Calculated properties

1. Na4Au3Ga in I4/mcm, no. 140: r²SCAN incompressibility 34 GPa
2. BaLa4Ti4O15 in P3c1, start: HSE06: G₀W₀@HSE06 (with r2SCAN's spin-orbit coupling added) min. Eg^dir (G0W0+SOC, HSE06 start) 5.21 eV, minimum direct gap minus fundamental gap (G0W0 on HSE06, with spin-orbit coupling) 0.06 eV
3. rutile-type silicon(IV) oxide: r²SCAN BTE-calculated LTC along the a axis at 300 K using r2SCAN 66.15 W m-1 K-1, r2SCAN lattice thermal conductivity κL in the b direction at 300 K from the phonon Boltzmann equation 66.15 W m-1 K-1, κL along c at 300 K (r2SCAN-BTE) 119.61 W m-1 K-1, r2SCAN BTE mean free path Λ50 at 50% thermal conductivity accumulation at 300 K 49.3 nm, average lattice thermal conductivity κL at 300 K without isotope scattering (Boltzmann transport equation, r2SCAN) 85.81 W m-1 K-1, proportion of heat-carrying phonon scattering due to four-phonon interactions in an r2SCAN BTE calculation at 300 K 2.0 % [lab value: thermal conductivity = 80 W/(m K) (single crystal, 295 K, time-domain thermoreflectance)]
4. MgMn2SnO6 in R3, no. 146, start: HSE06: spin-polarised G₀W₀@HSE06 (with PBEsol+U's spin-orbit coupling added) SOC-corrected G₀W₀ bandgap (HSE06 starting point) 1.52 eV, conduction band edge spin splitting (HSE06+G0W0 with SOC) 1.08 eV, energy of the lowest unoccupied d state above the CBM (G0W0 on HSE06, with SOC) 0.00 eV
5. CaHgO2 in R-3m, compare: mixture: PBEsol against the same mixture relaxed again E(compound) − E(competing-phase mixture) in PBEsol -111 meV atom⁻¹
6. diamond cubic elemental silicon in Fd-3m, no. 227: r²SCAN ρ 2.31 g/cm3, E_hull (compound itself excluded from the hull) 0 meV atom⁻¹, atomisation energy per atom 4.67 eV per atom [lab value: density = 2.32 g/cm³ (diamond, 295 K), cohesive energy = 4.63 eV per atom (diamond structure)]
7. YHf2N3 in I4/mmm, no. 139: the Boltzmann equation for a metal (r2SCAN, scaled by Ziman's formula, with PBEsol's spin-orbit correction) ρph(77 K) from Ziman's formula (r2SCAN, with any SOC correction) 2.35 uOhm cm
8. Tb3GaTe2 in Immm, no. 71: r²SCAN (remark: 4f moments left out) magnetic moment per atom 0.00 μB/atom
9. Fe7Ni5 in Cmmm, no. 65: r²SCAN mean imaginary relative permittivity ε″ due to interband transitions in the 800–2500 nm range 28.2, average 700–1350 nm optical absorption per particle volume for a small spherical nanoparticle in water 4.9 μm² per μm³, average 400–700 nm optical absorption per particle volume for a small spherical nanoparticle in water 14.2 μm² per μm³
10. Ti2Ge in P63/mmc: r2SCAN+rVV10 T_vis (daylight, 10 nm thick film) 23 %, localized surface plasmon resonance quality factor −ε1/ε2 at 633 nm 0.00, reflectance (633 nm) 52 %, difference in reflectivity between polarization directions at a wavelength of 633 nm 11 points
11. CaBi4O9 in Cmc2_1, no. 36: Meep, on r2SCAN with the gap of HSE06 flat-lens zone efficiency η under 532 nm illumination 29.5 %
12. ordered Zr0.5Ti0.5Te2 in P2/m, no. 10: the bands' velocities (r2SCAN, with PBEsol's spin-orbit correction) unscreened plasma frequency (r2SCAN, spin-orbit corrected where applicable) 1.70 eV
13. ZrGa2 in Cmmm, no. 65: r²SCAN intrinsic resistivity at 300 K 20.8 uOhm cm
14. (221)-oriented Tl3NbSe4 surface in I-43m, no. 217: r²SCAN (remark: perhaps lowered by a distortion) specific surface energy 0.23 J/m2
15. ordered Mg0.5Hg0.5Te in P-4m2, no. 115, temperature: 300, mass of: Te, mass: 32.0: Boltzmann equation in r2SCAN, with Te's mass set to 32 directionally averaged κL at 300 K from the r2SCAN phonon BTE with one element's mass altered 1.78 W m-1 K-1, largest eigenvalue of κ_lat (r2SCAN, phonon BTE, T = 300 K, one element's mass altered) 2.09 W m-1 K-1, lattice thermal conductivity along the least conductive direction at 300 K (BTE, r2SCAN, one element's atomic mass modified) 1.15 W m-1 K-1, lattice thermal conductivity anisotropy κ_max/κ_min at 300 K with one element's mass changed (BTE, r2SCAN) 1.82, r2SCAN BTE isotope-pure κph at T = 300 K, averaged over directions, with one element assigned a different mass 1.80 W m-1 K-1, mean fractional linewidth ⟨Γ/ω⟩ at T = 300 K from the phonon BTE (r2SCAN, one element assigned a different mass) 3.46 %
16. Ba3Si2As4 in C2/c, temperature: 300, grain: 20, mass of: Ba, mass: 87.6: Boltzmann equation in r2SCAN+rVV10, with Ba's mass set to 87.6 directionally averaged κL at 300 K from the r2SCAN phonon BTE with one element's mass altered 1.83 W m-1 K-1, largest eigenvalue of κ_lat (r2SCAN, phonon BTE, T = 300 K, one element's mass altered) 2.24 W m-1 K-1, lattice thermal conductivity along the least conductive direction at 300 K (BTE, r2SCAN, one element's atomic mass modified) 1.60 W m-1 K-1, lattice thermal conductivity anisotropy κ_max/κ_min at 300 K with one element's mass changed (BTE, r2SCAN) 1.40, r2SCAN BTE isotope-pure κph at T = 300 K, averaged over directions, with one element assigned a different mass 1.84 W m-1 K-1, mean fractional linewidth ⟨Γ/ω⟩ at T = 300 K from the phonon BTE (r2SCAN, one element assigned a different mass) 1.60 %
17. CeMg4Rh2 in P4_2/mnm, no. 136: Eliashberg theory (on r2SCAN's linear response, with PBEsol's spin-orbit correction) λep⟨(ħω)²⟩ 115 meV², ω_log (r2SCAN, with any SOC correction) 11.4 meV
18. β-Ga2O3 in C2/m, start: r²SCAN: G₀W₀@r2SCAN smallest direct quasiparticle gap from G0W0 on top of r2SCAN 5.04 eV, energy difference between the lowest direct and fundamental quasiparticle gaps (G₀W₀, r²SCAN starting point) 0.09 eV [lab value: smallest direct gap = 4.9 eV (β, ARPES)]
19. BaLu2O4 in Pnma: r2SCANh static εr 16.7
20. lithium aluminum diselenide in Pna2_1, no. 33: r²SCAN BTE-calculated LTC along the a axis at 300 K using r2SCAN 8.97 W m-1 K-1, r2SCAN lattice thermal conductivity κL in the b direction at 300 K from the phonon Boltzmann equation 8.54 W m-1 K-1, κL along c at 300 K (r2SCAN-BTE) 9.81 W m-1 K-1, r2SCAN BTE mean free path Λ50 at 50% thermal conductivity accumulation at 300 K 160.8 nm, average lattice thermal conductivity κL at 300 K without isotope scattering (Boltzmann transport equation, r2SCAN) 9.54 W m-1 K-1, proportion of heat-carrying phonon scattering due to four-phonon interactions in an r2SCAN BTE calculation at 300 K 11.5 %
21. Ag2SiS3 in P2_1/c, no. 14: perturbation theory (r2SCAN) optical dielectric constant (AMSET input) 6.0
22. Zr2Tc in Cmcm, no. 63: r²SCAN magnetic moment per atom 0.00 μB/atom
23. (100)-oriented K4Fe2O5 surface in P2_1/c, no. 14: r²SCAN specific surface energy 0.39 J/m2
24. BaZnOSe in P6_3mc, no. 186: r²SCAN modulus of rigidity (G) 25 GPa, Young's modulus 66 GPa